Compound  Space group  System  measured  Method  Remark  Result
bcc iron  -  -  a = 2.867 Å (diffraction)  OFR2  -  lattice constant a 2.797 Å
PdGa  P213  -  volume = 14.68 Å³/atom (295 K, diffraction)  HSEsol  -  volume 14.4 Å³ per atom
L21 Ni2MnIn  -  -  volume = 13.96 Å³/atom (diffraction)  optB88-vdW  -  volume 13.8 Å³ per atom
Li3NiCoMnO6  C2  -  -  LAK  -  formation energy -1.96 eV per atom
spinel cadmium chromite  -  at the r2SCAN-D3 optimized geometry  -  DFT-HSE06  on the structure from r²SCAN+D3, of the electrons alone, at long wavelengths  refractive index 2.11; birefringence 0.000
CuMnO2  C2/m  -  volume = 11.38 Å³/atom (diffraction)  B3LYP  -  volume 12.1 Å³ per atom
tetragonal red lead  -  structure from r2SCAN relaxation  band gap = 2.25 eV (red lead)  an optimally tuned hybrid with spin-orbit coupling  -  calculated band gap 2.34 eV
Na2SiO3 (sodium metasilicate)  Cmc21  -  formation enthalpy = -1520 kJ/mol (298 K)  MS2  -  formation energy -2.39 eV per atom
delafossite cuprous ferrite  R-3m  -  -  DFT-r2SCAN  -  calculated least direct gap 0.77 eV
ZnAs  Pbca  -  a = 5.661, b = 7.277, c = 7.56 Å (100 K, diffraction, on the paper's own axes)  r2SCAN+rVV10  -  lattice constant a 5.649 Å; lattice constant b 7.212 Å; lattice constant c 7.523 Å
alpha-manganese arsenide  P63/mmc  -  ordered moment = 3.5 μB (NiAs type, powder, for Mn, 130 K, magnetic form factor extrapolated to zero scattering vector, neutron diffraction), ordered moment = 0.23 μB (NiAs type, for As, magnitude only, polarized neutron diffraction)  optB86b-vdW  -  spin moment of Mn 2.72 μB; spin moment of As 0.10 μB
wurtzite ZnS  P63mc  on the r2SCAN structure  band gap = 3.91 eV (2H, 2 K, gap at Gamma)  HISS  -  calculated least direct gap 3.99 eV
KBH4  P42/nmc  -  a = 4.684, c = 6.571 Å (low-temperature tetragonal, below 197 K)  B3LYP  -  lattice constant a 4.765 Å; lattice constant c 6.679 Å
chalcostibite copper antimony disulfide  -  -  -  RPBE  of the electrons alone, at long wavelengths  refractive index 3.62; birefringence 0.280
orthorhombic heptachromium tricarbide  -  -  -  rev-vdW-DF2  -  net magnetic moment 0.00 μB per atom
Cs2HgSn3S8  P212121  -  a = 7.667, b = 12.341, c = 17.901 Å (293 K, diffraction, on the paper's own axes)  BLYP  it relaxed far from the starting structure  lattice constant a 8.111 Å; lattice constant b 14.452 Å; lattice constant c 18.947 Å
hexagonal nickel(II) sulfide  -  -  a = 9.62 Å (β, hexagonal)  PBE+U  -  lattice constant a 3.534 Å; lattice constant c 5.631 Å
PtSe2 (platinum diselenide)  P-3m1  -  -  DFT-r2SCAN  -  formation energy -0.46 eV per atom
Tl3AsSe3  R3m  -  band gap = 1.3 eV  LAK  -  calculated least direct gap 1.51 eV
Ti2CS  P63/mmc  -  bulk modulus = 140 GPa (hexagonal MAX phase, polycrystal, 298 K, sound velocities)  optB86b-vdW  -  bulk modulus 188 GPa
Na6Si3OS8  P21/c  -  -  r2SCAN+rVV10  -  formation energy -1.38 eV per atom
Cu3CdTi4O12  Im-3  -  -  r2SCAN+D3  in its own antiferromagnetic order  net magnetic moment 0.00 μB per atom
MoBr3 (molybdenum tribromide)  Pmmn  -  -  r2SCAN+D4  -  spin moment of Mo 1.89 μB
α-potassium bifluoride  I4/mcm  -  -  DFT (LDA)  the highest of several in any direction  LO phonon at Γ 1979 cm⁻¹
HoIr  Pm-3m  -  volume = 19.36 Å³/atom (diffraction)  r2SCAN+D3  -  volume 19.1 Å³ per atom
rock-salt lead telluride  -  structure relaxed with r2SCAN+rVV10  electronic permittivity = 33 (cubic)  DFT-r2SCAN  -  electronic permittivity 23.5
K3NaSn3Se8  P4/nbm  -  -  DFT-r2SCAN  -  lattice constant a 8.235 Å; lattice constant c 13.795 Å
L12 TiRh3  -  -  -  AM05  -  formation energy -0.63 eV per atom
B4C (boron carbide)  Cm  -  B4C (R-3m): Debye temperature = 1370 K (calorimetric)  r2SCANh  -  Debye temperature 1564 K
orthoferrite SmFeO3  -  -  ordered moment = 3.692 μB (single crystal, for Fe, single-crystal neutron diffraction at 300 K)  rev-vdW-DF2  4f moments left out  spin moment of Fe 3.50 μB
MoSi2-type Hf2Cu  I4/mmm  -  volume = 18.64 Å³/atom (diffraction)  r2SCAN+rVV10  -  volume 18.3 Å³ per atom
hexagonal cadmium selenide  -  -  C33 = 81.7 GPa (hexagonal, 298 K, ultrasound), C44 = 13.4 GPa (hexagonal, single crystal, 298 K), C66 = 14.45 GPa (single crystal, 298 K, constant electric field)  AM05  -  elastic constant C33 80.3 GPa; elastic constant C44 13.7 GPa; elastic constant C66 15.5 GPa